Formula & Symmetry & System & Method & Remark & Result & experiment \\
\hline
platinum scandium indium oxide Pt₄Sc₃InO₁₄ & R3̄m & - & r2SCAN meta-GGA & - & rigidity modulus 113 GPa; modulus of elasticity 290 GPa & - \\
cadmium tantalum niobium oxide Cd₄TaNb₃O₁₄ & R3̄m & (0001)-oriented surface & r2SCAN meta-GGA & - & surface energy per unit area 1.3 J/m2 & - \\
Ca-Sc-Mg-Sn compound CaScMg₇Sn & Amm2 & - & r2SCAN meta-GGA & the magnetic order is undecided & maximum local magnetic moment 0.41 Bohr magnetons; saturation magnetization 0.00 T; abs((N_↑ − N_↓)/(N_↑ + N_↓)) at EF 0.00 %; min(E_non-FM) − EFM 0.0 meV per magnetic atom & - \\
strontium gallium selenide Sr₂Ga₂Se₅ & Pbca & - & HSE06 hybrid DFT & - & calculated minimum direct energy gap 2.78 eV & - \\
YCsSiS₄ & P2₁2₁2₁ & - & PBEsol, at the ground state's structure & - & Ce(III) 5d level depth below EC (est.) 0.62 eV & - \\
scandium carbide Sc₃C₂ & C2/m & - & r2SCAN meta-GGA & - & formation energy -0.6 eV atom⁻¹ & - \\
In₄Mg₄SiTe₁₂ & P3 & interstitial silver atom & r²SCAN+rVV10 & - & ΔV_rel(Ag_i) 20.4 Å^3; change in total magnetization of the cell upon insertion of one Ag atom 0.00 Bohr magnetons & - \\
tellurium trioxide (TeO₃) & Pnma & - & HSE06 hybrid DFT & - & calculated band-gap energy 3.0 eV & TeO3 (VF3-type rhombohedral (phase I, beta-TeO3), R-3c): band gap 3.25 eV (powder) \\
AlGa₂₆NbTi₈SrO₅ & I4mm & - & r2SCAN meta-GGA & - & mass density 6.68 g/cm^3; formation energy with respect to competing phases 91 meV/atom; E_coh per atom 4.14 eV atom⁻¹; N(EF) 0.27 per eV per atom & - \\
PdTi11O24 & C222 & - & HSE06 hybrid DFT & - & net magnetic moment μ 0.0 μB per atom & - \\
lithium aluminum niobium oxide Li₂AlNbO₄ & P6₃/mmc & - & r2SCAN meta-GGA & - & formation energy -2.8 eV atom⁻¹ & - \\
ordered Ga₀.₂Al₀.₈Sb & Cmc2₁ & - & r²SCAN+rVV10 & - & bulk modulus K 57 GPa & - \\
gallium hafnium sulfide Ga₂HfS₄ & P3m1 & (0001)-oriented surface & r²SCAN+rVV10 & - & surface energy per unit area 0.1 J/m2 & - \\
Ag2MgSn2Cl8 & C2 & - & HSE06 hybrid DFT & - & calculated minimum direct energy gap 4.26 eV & - \\
zinc metasilicate (ZnSiO₃) & P4/mbm & - & HSE06 hybrid DFT & - & calculated band-gap energy 4.8 eV & - \\
Ca3MoO6 & R3 & - & r²SCAN+U & - & calculated minimum direct energy gap 3.18 eV & - \\